Simulation summary

Crystal & Space group & Case & Theory & Remark & Result & expt. \\
\hline
Li2O2Pd & Immm, orthorhombic & (100) in-plane biaxial strain of +2% & PBE & - & average volume per atom 10.9 Å³ per atom & unstrained Li2O2Pd (Immm): volume = 10.41 Å³/atom (diffraction) \\
A-type gadolinium oxide & - & (0001) in-plane biaxial strain of +1% & PBEsol & - & strain component in the direction normal to (0001) -1.199 % & - \\
WS2 & P63/mmc & -2% biaxial strain in the (0001) plane & GFN1-xTB (tight binding) & - & energy relative to the unstrained structure 10.64 meV per atom; avg. in-plane stress (+ = tension) -5.171 GPa & - \\
ordered Ga0.5Al0.5N & Cm, monoclinic & +2% (001) biaxial strain, out-of-plane dimension fixed & SevenNet-l3i5+D3(BJ) (machine-learned potential) & - & energy relative to the unstrained structure 11.57 meV per atom; avg. in-plane stress (+ = tension) 8.131 GPa & - \\
ordered Ni2Ge0.5Si0.5 & P-6m2, hexagonal & - & r²SCAN+rVV10 & - & density of states N(E) averaged over approximately EF ± 0.2 eV 0.550 states/eV per atom & - \\
Bi2FeO6Ru & R3, rhombohedral & - & MACE-MPA-0 (machine-learned potential) & without LO-TO splitting & top zone-centre optical mode 394 1/cm & - \\
ordered Ge0.5Si2.5N4 & Pm, monoclinic & (001) in-plane biaxial strain of -0.8% & PBEsol & - & maximum first-shell Si–neighbour separation r_max 1.757 Å; strain component in the direction normal to (001) 0.595 % & - \\
CaGe6N8 & Imm2 & - & PET-MAD-S 1.6 (machine-learned potential) & - & average volume per atom 13.7 Å³ per atom & - \\
BaBrI & F-43m & - & r2SCAN & - & average volume per atom 43.9 Å³ per atom & - \\
vanadium diselenide & P-3m1, trigonal & - & PBE+D3(BJ) & - & density of states N(E) averaged over approximately EF ± 0.2 eV 0.710 states/eV per atom; average Fermi velocity 3.228 10⁵ m/s; spin polarisation in the vicinity of the Fermi level 0.30 %; max. atomic spin moment ms 0.351 Bohr magnetons & - \\
ordered AlP0.5As0.5 & P3m1, trigonal & at the lattice parameters of Ga2PAs & GFN1-xTB (tight binding) & - & elastic stiffness coefficient c44 25.05 GPa; isotropic Poisson ratio (VRH) 0.243; speed of sound (longitudinal, polycrystalline) 5.391 km s⁻¹; polycrystalline shear wave velocity 3.143 km s⁻¹; Debye temperature (elastic) 363.8 K & - \\
IrCu3 & Cmmm & on the lattice of CoCu3 & PBE & - & density of states N(E) averaged over approximately EF ± 0.2 eV 0.616 states/eV per atom; average Fermi velocity 4.170 10⁵ m/s & - \\
HfPtPd2Ge2 & P2/m & - & rev-vdW-DF2 & - & density of states N(E) averaged over approximately EF ± 0.4 eV 0.559 states/eV per atom & - \\
AgCoNi & P3m1, trigonal & - & PBEsol & doubtful & average volume per atom 12.6 Å³ per atom & - \\
Cd4IrSr & Pmma, orthorhombic & - & PET-MAD-S 1.6 (machine-learned potential) & - & formation energy from the elements -0.20 eV atom⁻¹ & - \\
AgInPt6 & P4/mmm, tetragonal & +2% (110) biaxial strain, out-of-plane dimension fixed & r2SCAN & - & density of states N(E) averaged over approximately EF ± 0.2 eV 0.911 states/eV per atom; energy relative to the unstrained structure 17.98 meV per atom; avg. in-plane stress (+ = tension) 8.501 GPa & - \\